Computed values

## Hg3FeO3F3 (space group No. 1)
r²SCAN results
magnetic moment per atom: 0.00 μB/atom

## GaAl2N2P (space group P21), +3% uniaxial strain along [100], other dimensions held
PBE results
directionally averaged hole effective mass (harmonic mean): 0.464 m0
E_strain: 9.572 meV/atom
uniaxial stress σ (positive in tension): 7.461 GPa

## CuBiSbCl (space group No. 156)
GLLB-SC results
average electron effective mass: 0.30 m0

## Ti3PtSi4 (space group No. 6), uniaxial [010] strain of +1%
PBE results
length of lattice vector a: 4.952 Å
b lattice parameter: 3.769 Å
lattice parameter c: 6.415 Å
crystal density: 6.257 g cm⁻³
average nearest-neighbor distance: 2.486 Å
shortest Si–X distance (X in the first shell): 2.449 Å

## InAl2As3 (space group No. 156)
PBEsol results
length of lattice vector a: 4.111 Å
lattice parameter c: 10.08 Å
crystal density: 4.428 g cm⁻³
average nearest-neighbor distance: 2.482 Å
shortest In–X distance (X in the first shell): 2.576 Å
maximum distance from In to its first-shell neighbors: 2.631 Å

## BaZnAsF (space group P4/nmm)
GW (G₀W₀@PBEsol) results
calculated band-gap energy: 0.88 eV

## Al3Ta3N8 (space group No. 166)
PET-OMAD-S (machine-learned potential) results
C44: 92.93 GPa

## Fe2CoPd (space group No. 123), [100]–[001] shear strain: +4.5%
PBEsol results
density of states N(E) averaged over approximately E_F ± 0.2 eV: 0.975 states/eV per atom
mean Fermi speed: 3.496 10⁵ m/s
spin polarization around the Fermi energy: -65.13 %
largest local spin magnetic moment μ_spin: 2.706 μ_B
E_strain: 9.431 meV/atom
shearing stress (τ): 5.518 GPa

## Ge4SSe3 (space group Pm), on the lattice of Sn4SSe3
rev-vdW-DF2 results
calculated band-gap energy: 1.07 eV
measured: GeS0.25Se0.75 (alloy, Pnma): band gap 1.27 eV (nanostructure, diffuse reflectance)

## Y2Co8GaAl (space group Cmmm)
PET-OMat-S (machine-learned potential) results
atomic volume: 14.3 Å³ per atom

## hexagonal lanthanum tribromide (space group No. 176)
PBEsol results
length of lattice vector a: 7.921 Å
lattice parameter c: 4.450 Å
crystal density: 5.201 g cm⁻³
average nearest-neighbor distance: 3.063 Å
shortest Br–X distance (X in the first shell): 3.063 Å
maximum distance from Br to its first-shell neighbors: 3.133 Å
measured: a = 7.97, c = 4.51 Å (Y(OH)3 type), density 5.1 g/cm³ (hexagonal, 298 K)

## PbSi7C8 (space group P3m1)
HSE06@PBE results
calculated band-gap energy: 0.91 eV

## TaBGe2 (space group P3m1)
PET-OMat-S (machine-learned potential) results
G_VRH: 35.14 GPa
modulus of elasticity (Hill average): 93.72 GPa
C11: 145.9 GPa
C12: 97.21 GPa
C13: 36.46 GPa
C33: 212.0 GPa

## K2V2OF10 (space group No. 13)
PBE+U results
magnetic moment per atom: 0.00 μB/atom

## Hf2ZrNbN4 (space group No. 187)
PET-MAD-S 1.6 (machine-learned potential) results
softest optical mode frequency at q = 0 (negative if unstable): 91.40 cm-1

## FeCo2Pd (space group No. 99)
EAM (force field) results
atomic volume: 12.3 Å³ per atom

## ordered Sc0.75In0.25N (space group No. 166)
PET-MAD-S 1.6 (machine-learned potential) results
G_VRH: 137.6 GPa
modulus of elasticity (Hill average): 334.4 GPa
C11: 402.8 GPa
C12: 99.07 GPa
C13: 88.08 GPa
C33: 402.6 GPa

## TlGaAl2Sb4 (space group No. 115)
PBE results
C44: 30.11 GPa

## ordered Zr0.5Ti0.5S2 (space group No. 115)
PBE0 results
remark: doubtful: the k-points may have missed a band edge, or a crossing of bands
calculated band-gap energy: 1.82 eV

## MnNiAl2 (space group No. 123)
PBE results
length of lattice vector a: 2.801 Å
lattice parameter c: 6.419 Å
crystal density: 5.525 g cm⁻³
average nearest-neighbor distance: 2.526 Å

## HfSnSe2S2, sheet, +1.6% uniaxial strain in its plane, at right angles to a shortest lattice vector, other dimensions held
PBE results
average nearest-neighbor distance: 2.583 Å
thickness t measured between outermost atomic centres: 3.067 Å
shortest Hf–X distance (X in the first shell): 2.484 Å
maximum distance from Hf to its first-shell neighbors: 2.789 Å

## ordered Hf0.75Zr0.25O2 (space group No. 25), biaxial ε_∥ = -1.5%, (010) plane
r²SCAN+rVV10 results
atomic volume: 10.8 Å³ per atom

## GaAlO3 (space group R3m), -1.6% biaxial strain in the (11-20) plane
WC results
calculated band-gap energy: 3.01 eV
measured: GaAlO3 (alloy, R-3c): band gap 6.45 eV (film, XPS energy-loss onset)

## B1 scandium monosulphide
r²SCAN+rVV10 results
density of states N(E) averaged over approximately E_F ± 0.2 eV: 0.511 states/eV per atom
mean Fermi speed: 7.588 10⁵ m/s